Q: What does r²SCAN give for rhombohedral silicon hexaboride (R-3m)?
A: The absorption of a small sphere in water (400 to 700 nm) is 18 μm²/μm³ and the absorption of a small sphere in water (700 to 1350 nm) is 12 μm²/μm³.

Task: estimate the r2SCAN+U result for K2CdPu3O12 (P-1).
Answer: volume 16.8 Å³/atom

Task: estimate the r²SCAN result for γ-lithium orthovanadate.
Answer: r2SCAN gap without the coupling 4.35 eV
As measured, Li3VO4 (Pmn21) has an optical gap of 3.87 eV (single crystal, UV-visible transmission edge).

Q: What does r²SCAN give for rhombohedral SrAgZn2 (R3m)?
A: The field gradient Vzz (Sr) is -5.13 ×10²¹ V/m², the field gradient's asymmetry (Sr) is 0.00, the quadrupole coupling size (Sr) is 37.8 MHz, the highest NQR line (Sr) is 6.31 MHz, the field gradient Vzz (Ag) is 12.3 ×10²¹ V/m² and the field gradient's asymmetry (Ag) is 0.00.

Q: What does r²SCAN give for CaNi2P4 (I4/mmm)?
A: The plasma frequency is 2.53 eV, the rms Fermi velocity is 4.01 ×10⁵ m/s, the resistivity times mean free path is 32.5 ×10⁻¹⁶ Ω m², the lowest plasma frequency is 2.21 eV, the highest plasma frequency is 2.68 eV and the resistivity times mean free path along best axis is 31.4 ×10⁻¹⁶ Ω m².

Q: What does r²SCAN give for orthorhombic thallium dihydrogen phosphite (Pna21)?
A: The hole mass (along c) is 2.1 m_e, the hole mass (along a) is 3.0 m_e and the hole mass (along b) is 4.0 m_e.

Q: What does r²SCAN give for orthorhombic LaNi2Al (Pmmn)?
A: The unscreened plasma energy of free electrons is 3.39 eV, the least unscreened plasma energy over polarisations is 2.22 eV, the lowest plasmon is 12.44 eV, the plasmonic quality −ε1/ε2 at 633 nm is 0.28, the sunlight absorbed by an opaque piece is 39 % and the daylight through a 10 nm film is 29 %.

Task: estimate the r²SCAN result for tetragonal Ba2PdPt3Zn4 (P-4m2).
Answer: unscreened plasma energy of free electrons 3.38 eV, least unscreened plasma energy over polarisations 2.32 eV, lowest plasmon 20.14 eV, plasmonic quality −ε1/ε2 at 633 nm 0.45, sunlight absorbed by an opaque piece 41 % and daylight through a 10 nm film 34 %

Task: estimate the r2SCAN+rVV10 result for rhombohedral Y8AuGe3Te4 (R-3m).
Answer: resistivity times mean free path along worst axis 46.3 ×10⁻¹⁶ Ω m²

Q: What does r²SCAN give for Sc2IrGe2 (P4/mbm)?
A: The states at the Fermi level is 0.53 per eV per atom.

Task: estimate the r²SCAN result for tetragonal Fe2CoAl (P4mm).
Answer: mean Bader charge (Fe) -0.29 e, mean Bader charge (Co) -1.02 e and mean Bader charge (Al) 1.60 e

Task: estimate the r2SCAN+U result for tetragonal Li2NpPuF8 (I-4).
Answer: mean Bader charge (Li) 0.92 e, mean Bader charge (Np) 2.38 e, mean Bader charge (Pu) 2.35 e and mean Bader charge (F) -0.82 e